We ran DFT (r2SCAN) on antiperovskite Li3OBr and found that its cell volume per atom is 12 A^3/atom. Experiment gives it a volume of 13.35 Å³/atom (diffraction).